Calculated properties

## LaLuW<sub>3</sub>O<sub>12</sub> [Cc, No. 9]
DFT-r2SCAN results
energy of formation: -2.85 eV/atom

## In6Ga2Te5SeS2 [Cm]
PBEsol+D3 results
remark: doubtful: it includes the strain energy of another functional's geometry
energy of formation: -0.37 eV/atom

## HfZrSe3Te [C2/m]
DFT (LDA) results
remark: doubtful: it includes the strain energy of another functional's geometry
energy of formation: -1.19 eV/atom

## V<sub>2</sub>MnNi<sub>3</sub>Ga<sub>2</sub> [Pn-3m, No. 224]
DFT-PBEsol results
energy of formation: -0.31 eV/atom

## TiTa<sub>3</sub>NbC<sub>4</sub> [Cm, No. 8]
DFT-r2SCAN results
energy of formation: -0.81 eV/atom

## MgTiTa [P4/nmm]
MACE-MPA-0 (machine-learned potential) results
energy of formation: 0.07 eV/atom

## epsilon-Au<sub>3</sub>In
DFT-r2SCAN results
energy of formation: -0.14 eV/atom

## Hf<sub>3</sub>Zn<sub>3</sub>N [Fd-3m, No. 227]
MACE-MPA-0 (machine-learned potential) results
energy of formation: -0.74 eV/atom

## Ti<sub>2</sub>Ru<sub>3</sub>Al [P4/mmm, No. 123]
DFT-PBEsol results
energy of formation: -0.74 eV/atom

## Na3Sr2CaSb2Bi [Amm2]
DFT-PBEsol results
energy of formation: -0.80 eV/atom

## CsRbLiCdF<sub>6</sub> [F-43m, No. 216]
DFT-r2SCAN results
energy of formation: -2.57 eV/atom

## Cs<sub>2</sub>P<sub>3</sub> [Fmmm, No. 69]
DFT-r2SCAN results
energy of formation: -0.61 eV/atom

## Zr<sub>2</sub>Ni<sub>7</sub> [C2/m, No. 12]
DFT-PBEsol results
energy of formation: -0.46 eV/atom
experiment: formation enthalpy = -413.4 kJ/mol (powder, calorimetry)

## Ru<sub>4</sub>PdSi<sub>5</sub> [P4/mmm, No. 123]
WC results
remark: doubtful: it includes the strain energy of another functional's geometry
energy of formation: -0.58 eV/atom

## Ba<sub>3</sub>Ni<sub>2</sub>O<sub>6</sub> [I4/mmm, No. 139]
BEEF-vdW results
remark: doubtful: it includes the strain energy of another functional's geometry
energy of formation: -1.88 eV/atom

## MnFe<sub>2</sub>Co<sub>9</sub> [P4/mmm, No. 123]
DFT-PBEsol results
energy of formation: 0.04 eV/atom